DFT results

## Sc6Se2Te7 in C2/m
r2SCAN+rVV10 results
calculated E_g (direct): 1.536 eV

## rutile GeO2 in P42/mnm, at 4 GPa
DFT-LDA results
calculated bandgap energy: 2.1 eV
experimental value: GeO2 (rutile, P42/mnm) at ambient pressure: band gap 4.68 eV

## Mo3ReS8 in Imm2
DFT-LDA results
average volume per atom: 17 A^3/atom

## NaInS2 in R-3m
HSE06@PBE results
calculated bandgap energy: 2.8 eV
experimental value: band gap 2.3 eV

## PbSnCTe in R3m
DFT-LDA results
ΔE_f: 0.8 eV atom⁻¹

## Ba4PdO6 in R-3c
DFT (PBEsol) results
remark: doubtful: it includes the strain energy of another functional's geometry
ΔE_f: -2.2 eV atom⁻¹

## ordered PbZr0.5Ti0.5O3 in P4mm
DFT (PBEsol) results
minimum optical phonon frequency ω_min at the Γ point (imaginary modes negative): 40.65 cm⁻¹
average electronic part of the relative permittivity: 6.537
directionally averaged long-wavelength refractive index: 2.557
refractive index difference n_e − n_o: -0.083
experimental value: PbZr0.5Ti0.5O3 (alloy, P4mm): refractive index 2.54 (film, ellipsometry at 633 nm); PbZr0.5Ti0.5O3 (perovskite, P4mm): electronic permittivity 5.64 (film, spectroscopic ellipsometry)

## Na2Hg2CSe in P-6m2
vdW-DF-cx results
remark: doubtful: it relaxed to a cell whose proportions differ from the given one's by over 8%
average volume per atom: 21 A^3/atom

## cubic Rb2PtI6
r2SCAN meta-GGA results
length of lattice vector a: 11.38 Å
density: 5.089 g/cm^3
mean nearest-neighbour (NN) spacing: 2.989 Å
experimental value: a = 11.217 Å (diffraction)

## Ge5Si2C in P3m1, +3% uniaxial strain along [11-20]
GFN1-xTB (tight binding) results
average volume per atom: 21 A^3/atom

## ZnS in P63/mmc
DFT (PBEsol) results
remark: without LO-TO splitting
highest phonon wavenumber at q = 0 (without LO–TO splitting): 293 cm⁻¹
experimental value: ZnS (F-43m): highest zone-centre phonon 277 cm⁻¹ (Raman scattering at room temperature)

## Cu
RPBE results
incompressibility: 125 GPa
experimental value: bulk modulus 140 GPa (cold-drawn)